As measured, AgGaSe2 (I-42d) has a thermal conductivity of 1.1 W/(m K) (295 K, earlier value). With Boltzmann equation in r²SCAN+rVV10, we obtain for chalcopyrite silver gallium diselenide a fraction of the phonon thermal conductivity carried by interband tunneling at 300 K (r2SCAN BTE) of 20.00 %, an anisotropy factor κ_lat(max)/κ_lat(min) at T = 300 K from the BTE with the r2SCAN meta-GGA of 1.13, a smallest principal value of the lattice thermal conductivity tensor at 300 K from the Boltzmann transport equation with r²SCAN of 0.62 W/m·K, an average phonon linewidth-to-frequency ratio at 300 K from the Boltzmann transport equation with r2SCAN of 5.60 % and an isotropically averaged lattice contribution to the thermal conductivity at 300 K (vdW-corrected r2SCAN) of 0.67 W/m·K. Calculations on hexagonal zinc(II) selenide with r²SCAN+rVV10 yield a magnetic moment per atom of 0.00 Bohr magnetons per atom. With strained cells' levels (r²SCAN, without spin-orbit coupling), we obtain for Ga4Sr3O9 [P-1] an electron deformation potential of 1.8 eV. With r²SCAN, we obtain for MoSc3N4 [P-1] (temperature: 300, grain: 20) a four-phonon contribution to the total scattering rate of heat-carrying phonons at 300 K (BTE, r2SCAN) of 2.0 % and a MFP below which phonons contribute 50% of κ_lat at 300 K (r²SCAN, BTE) of 135.2 nm. With GGA-PBEsol, we obtain for Nb6Mo5Pt [Immm] a magnetic moment per atom of 0.00 Bohr magnetons per atom. Calculations on Al4Ag3 [R-3m] with r²SCAN yield a minimum eigenvalue of the electron-phonon resistivity tensor ρe-ph at 300 K of 5.86 μΩ-cm. With Meep, on r²SCAN, we obtain for Bi5Se8 [F-43m] a contrast for dense lines and spaces on the mask of 93.4 % and a mask's best-focus shift between two pitches of 15.1 nm. Experiment gives Fe3Al2Si4 (Cmcm) a volume of 12.81 Å³/atom (293 K, diffraction). With r²SCAN, we obtain for Fe3Al2Si4 [Cmcm] an average volume per atom of 12.2 Å^3/atom.